{"formula": "ilmenite NiTiO3", "sg": "R-3", "case": "Sc substituting for Ni, 25% Sc", "xc": "DFT (r2SCAN)", "remark": "not the ground state", "unit-cell parameter a [Å]": 5.054, "length of lattice vector c [Å]": 13.93, "average bond length at the dopant site (6 nearest neighbors) [Å]": 2.108, "relative change in volume per atom [%]": 2.685}
{"formula": "tetragonal LiZnPO4 (lithium zinc orthophosphate)", "sg": "I-4", "xc": "hybrid DFT (HSE06)", "unit-cell parameter a [Å]": 4.741, "length of lattice vector c [Å]": 7.458, "crystallographic density Dx [g/cm^3]": 3.314, "nearest-neighbor distance averaged over all atoms [Å]": 1.665, "closest atom–atom distance [Å]": 1.536}
{"formula": "high-temperature hexagonal barium aluminum oxide", "xc": "hybrid DFT (HSE06)", "unit-cell parameter a [Å]": 5.209, "length of lattice vector c [Å]": 8.888, "experimental value": "a = 5.227, c = 8.802 Å (diffraction)"}
{"formula": "zircon-type lutetium vanadate", "case": "point defect Ag(V), dopant: Ag, 25%", "xc": "hybrid DFT (HSE06)", "unit-cell parameter a [Å]": 7.038, "length of lattice vector c [Å]": 6.378, "average bond length at the dopant site (4 nearest neighbors) [Å]": 1.884, "relative change in volume per atom [%]": 2.759}
{"formula": "cubic V3Mn", "sg": "Fm-3m", "xc": "DFT (r2SCAN)", "unit-cell parameter a [Å]": 5.824, "crystallographic density Dx [g/cm^3]": 6.986, "nearest-neighbor distance averaged over all atoms [Å]": 2.522, "closest atom–atom distance [Å]": 2.522}
{"formula": "trigonal TiSi2C3", "sg": "P3m1", "case": "point defect Hf(Ti), 1-in-9 replacement", "xc": "DFT (r2SCAN)", "unit-cell parameter a [Å]": 3.154, "length of lattice vector c [Å]": 7.895, "average bond length at the dopant site (4 nearest neighbors) [Å]": 2.106, "relative change in volume per atom [%]": 0.848}
{"formula": "YScNb2O8", "sg": "C2", "case": "S substituting for O (site 4 of 4), 1 in 16", "xc": "DFT (r2SCAN)", "unit-cell parameter a [Å]": 7.103, "lattice parameter b [Å]": 10.97, "length of lattice vector c [Å]": 5.117, "mean nearest-neighbor distance dNN of the dopant site [Å]": 2.349, "relative change in volume per atom [%]": 5.178}
{"formula": "CdHg3ZnSe5", "sg": "Imm2", "xc": "DFT (r2SCAN)", "unit-cell parameter a [Å]": 4.276, "lattice parameter b [Å]": 4.276, "length of lattice vector c [Å]": 30.55}